First-principles data

Crystal  Symmetry  Method  Remark  Mean atomic volume [Å³ per atom]  experiment
thallium fluoride (TlF)  Pmmn  GGA-PBEsol  doubtful: it relaxed to a cell whose proportions differ from the given one's by over 8%  22.4  TlF (Pma2): volume 20.52 Å³/atom (diffraction)
Na2ThAg2Se4  C2/m  SevenNet-0 (machine-learned potential)  -  25.8  -
TiZrHfTe₃Se₃  Cm  rev-vdW-DF2  -  26.5  -
InLiSi₂O₆ clinopyroxene  -  r²SCAN  -  11.3  volume 11.19 Å³/atom (diffraction)
lithium terbium selenide (LiTbSe₂)  R3̄m  SevenNet-0 (machine-learned potential)  -  23.6  -
CsRbTlBi intermetallic  Imm2  r²SCAN  -  45.4  -
Sr4BiTe2Br  I4/mmm  GGA-PBEsol  -  35.9  -
Sc₈Te₉Se₃  Pm  GGA-PBEsol  -  24.1  -
AlInB8P6Sb4  Pm  rev-vdW-DF2  -  16.5  -
BaCuSn intermetallic  P4/nmm  r²SCAN  -  28.9  -
ilmenite-type VCuO₃  R3̄  GGA-PBEsol  -  9.7  -
SrAuP  Immm  PET-OMat-S (machine-learned potential)  -  23.8  -
nickel aluminum phosphide (NiAlP)  F4̄3m  r²SCAN  -  13.3  -
TiVSi4  C2/m  r²SCAN+rVV10  -  13.4  -
hafnium niobium nitride (Hf₃NbN₄)  C2/c  PET-OMat-S (machine-learned potential)  -  11.5  -
Mg3MoN4  C2/m  SevenNet-l3i5+D3(BJ) (machine-learned potential)  -  12.0  -
magnesium nickel arsenide (Mg₂Ni₃As)  P6₃/mmc  PET-OMat-S (machine-learned potential)  -  13.8  -
L10 manganese aluminum  -  HSE  doubtful  15.2  -
TiCuAg₃Al intermetallic  Amm2  r²SCAN  -  15.6  -
gallium aluminum selenide (GaAlSe₃)  Cc  HSE  -  25.3  -
aluminum indium oxide (Al₃InO₄)  Amm2  B3PW91  -  14.0  -
SnTeS4  C2/m  MACE-MPA-0+D3(BJ) (machine-learned potential)  -  23.3  -
WPd3  Pmmn  SevenNet-0 (machine-learned potential)  -  15.2  -
ramsdellite TiO2  Pnma  r²SCAN  -  11.4  volume 11.43 Å³/atom (diffraction)
ilmenite lithium niobate  -  GGA-PBEsol  -  11.0  volume 11.26 Å³/atom (diffraction)
TiW2CrN2  P4mm  r²SCAN  -  11.1  -
Cu3AuAg6  C2  EAM (force field)  -  15.7  -
GaInZn₂Ag₂S₆  P1  LDA  -  20.6  -
Ge₃SiO₈  P2/m  MACE-MPA-0+D3(BJ) (machine-learned potential)  -  9.1  -
Pd8InSn2  Immm  PET-OMat-S (machine-learned potential)  -  17.3  -
zirconium gallium boride (Zr₂GaB)  R3̄m  PET-OMAD-S (machine-learned potential)  -  17.4  -
Sr₃Ba₃S₂Te₂Se₂  P2/m  GGA-PBEsol  -  33.9  -